DFT results

compound & space group & system & functional & volume [Å³ per atom] & measured \\
\hline
P2-NaCoO2 & P63/mmc & - & DFT (PBEsol) & 9.3 & - \\
cinnabar HgTe & P3121 & at 3 GPa & DFT (PBEsol) & 27.6 & HgTe (F-43m) at ambient pressure: volume 33.50 Å³/atom (diffraction) \\
Sn3Ge4Si3 & R3m & - & GFN1-xTB (tight binding) & 26.0 & - \\
CaCeCuO4 & Aem2 & -0.5% biaxial strain in the (001) plane & MACE-MPA-0 (machine-learned potential) & 12.9 & - \\
Al4PSb2As & Pmm2 & - & DFT (PBE) & 26.1 & - \\
cubic CoNiSi & F-43m, No. 216 & - & MACE-MPA-0 (machine-learned potential) & 13.1 & - \\
TiTa2Si6 & C222 & - & PET-MAD-S 1.6 (machine-learned potential) & 14.1 & - \\
SnSiGe2 & P-4m2 & +1.5% biaxial strain in the (100) plane & DFT (PBE) & 26.2 & - \\
hexagonal BaCuBi & P6$_3$/mmc, No. 194 & at 1 GPa & DFT (PBEsol) & 29.2 & BaCuBi (P63/mmc) at ambient pressure: volume 30.43 Å³/atom (diffraction) \\
orthorhombic tridymite (SiO$_2$) & C222$_1$, No. 20 & - & non-SCC DFTB (tight binding) & 13.9 & volume 15.08 Å³/atom (diffraction) \\
rhombohedral ScYO$_3$ & R3c, No. 161 & - & DFT (r2SCAN) & 12.9 & - \\
tetragonal CdHg$_4$S$_5$ & I-4m2, No. 119 & +4.5% uniaxial strain along [110] & DFT (LDA) & 24.8 & - \\
stannite-type Cu$_2$ZnSnSe$_4$ & - & +1.5% biaxial strain in the (100) plane & DFT (LDA) & 22.8 & unstrained Cu2ZnSnSe4 (I-42m): volume 22.93 Å³/atom (diffraction) \\
monoclinic Ag$_3$CuNi$_2$Sn$_2$ & Pm, No. 6 & +1% uniaxial strain along [001] & DFT (PBEsol) & 15.5 & - \\
SrCaSbI & Pmmm & - & DFT (LDA) & 33.1 & - \\
MgPb2Se2Te & Imm2 & +1.5% biaxial strain in the (010) plane & DFT (PBEsol) & 28.5 & - \\